Simulation summary

crystal  space group  case  functional  remark  result  observed
AgAlSe2  P-4m2  -  PBEsol  -  computed E_gap 0.7 eV  AgAlSe2 (I-42d): band gap = 2.55 eV
Sn2GeSi  C2, #5  +2.4% uniaxial strain along [100]  GFN1-xTB (tight binding)  without LO-TO splitting  highest optical phonon frequency at Γ 444 cm^-1  -
ZnCdBe2Se4  R3m, #160  -  r2SCAN+D4  doubtful: it includes the strain energy of another functional's geometry  formation energy per atom -0.8 eV/atom  -
Bi3SbO2Se4  Cm  -  PBEsol  -  atomic volume 24 Å^3/atom  -
Mg6Sr2BaN6  P-31m, #162  -  HSE06  -  computed E_gap 2.6 eV  -
K2GeCl6  I4/m  -  r2SCAN  -  low-frequency dielectric constant 7  -
Li3Cs2I5  C2/m, #12  -  PBEsol  -  harmonic average of the effective mass of holes over crystal directions 0.876 m₀; Voigt–Reuss–Hill shear modulus 6.07 GPa; isotropic Young's modulus in the Voigt–Reuss–Hill (VRH) scheme 15.61 GPa; Poisson's ratio (Voigt–Reuss–Hill average) 0.287; polycrystalline P-wave velocity 2.224 km/s  -
Ga2SiSe  I-42d, #122  -  r2SCAN  -  low-frequency dielectric constant 14  -
wurtzite ZnSe  P63mc  +5.4% shear strain between [11-20] and [1-100]  Stillinger-Weber (force field)  -  strain energy per atom 5.826 meV/atom; τ 1.552 GPa  -
Ga2Sc4CN  P-3m1, #164  -  PET-MAD-S 1.6 (machine-learned potential)  -  single-crystal elastic constant C44 55.06 GPa; Poisson's ratio (Voigt–Reuss–Hill average) 0.230; polycrystalline P-wave velocity 6.276 km/s; transverse acoustic velocity v_T in polycrystalline form 3.717 km/s; Debye temperature from elastic constants 482.9 K  -
PtAs  P-3m1  -  r2SCAN  -  phonon resistivity ρ_ph perpendicular to c at T = 300 K 8.043 uOhm cm; phonon-limited resistivity along the c axis at 300 K 13.93 uOhm cm; λ 0.419; electron mean free path λ (300 K) 12.09 nm  -
AuNi2Pt3  P4/mmm, #123  at 10 GPa  HSE06  doubtful; without LO-TO splitting  highest optical phonon frequency at Γ 271 cm^-1  -